compound	space group	case	experiment	functional	remark	result
MgCdZn4O6	P3	-	-	PBEsol	-	formation energy per atom -1.61 eV per atom
Hg2InAlCl4	Cm, no. 8	-	-	HSE06	-	calculated VBM–CBM gap 1.23 eV
FrK2AgAu2P2	C2/m, no. 12	-	-	HSE06	-	strong optical absorption onset E_onset at 10 μm⁻¹ 2.366 eV; optical reflectivity at a wavelength of 589 nm 26.69 %; RI at 589 nm 3.124; k (589 nm) 0.190; RI at 193 nm 1.275; k (193 nm) 1.201
YCu2Ni2In	P-4m2, no. 115	-	-	r2SCAN	-	average volume per atom 14.9 Å^3/atom
CdLaPd2	R-3m, no. 166	-	-	r2SCAN	-	mass density 8.704 g/cm^3; mean NN distance 2.826 Å; a 4.660 Å; c 14.12 Å; average of the 6 shortest interatomic distances from the Cd site 2.768 Å
Y2MnPt3Si4	P-4m2	-	-	HSE06	-	average volume per atom 16.5 Å^3/atom
Ga8N2AsP3Sb2	C2, no. 5	-	-	HSE06	-	strong optical absorption onset E_onset at 10 μm⁻¹ 2.509 eV; optical reflectivity at a wavelength of 589 nm 34.11 %; RI at 589 nm 3.801; k (589 nm) 0.160; RI at 193 nm 1.903; k (193 nm) 2.554
BaSrSc4O8	F-43m, no. 216	-	-	evGW0@r2SCAN	-	calculated direct gap Eg,dir 6.130 eV
Zr4In2AlGa	Cmmm, no. 65	biaxial ε∥ = -1%, (001) plane	-	r2SCAN	-	a 6.108 Å; cell parameter along the b axis 8.518 Å; c 12.44 Å; mass density 7.093 g/cm^3; mean NN distance 3.037 Å; minimum first-shell distance around Zr 3.027 Å
AgAlGeS4	C2	-	-	PET-OMAD-S (machine-learned potential)	-	average volume per atom 21.9 Å^3/atom
cesium cobalt trichloride	P63/mmc, no. 194	(0001) biaxial strain, ε∥ = +2.25%, ε⊥ = 0	CsCoCl3 (P63/mmc): ordered moment = 3.11 μB (for Co, extrapolated to 0 K, by neutron diffraction, on a single crystal)	LDA	-	mean density of states in a window of roughly ±0.2 eV centred on EF 0.930 states/eV per atom; spin polarisation in the vicinity of the Fermi level -99.92 %; highest spin moment of any atom 2.393 μB
HgCd2SSe2	Imm2, no. 44	-	-	TPSS	-	formation energy per atom -0.44 eV per atom
K2NaSmCl6	Fm-3m	-	-	PBEsol	-	magnetization M 0.50 μB/atom
CrPt4AuP	P4/mmm, no. 123	-	-	PBEsol	-	bulk modulus B0 225 GPa
C14H12F12I2N2	P-1, no. 2	6 GPa	-	r2SCAN+D3(BJ)	doubtful	hole effective mass (harmonic mean over directions) 3.025 m₀
C6H16O14	P-1, no. 2	biaxial ε∥ = -1.5%, (001) plane	-	r2SCAN+D3(BJ)	-	hole effective mass (harmonic mean over directions) 1.764 m₀; average in-plane stress (σxx + σyy)/2 (tensile > 0) -1.183 GPa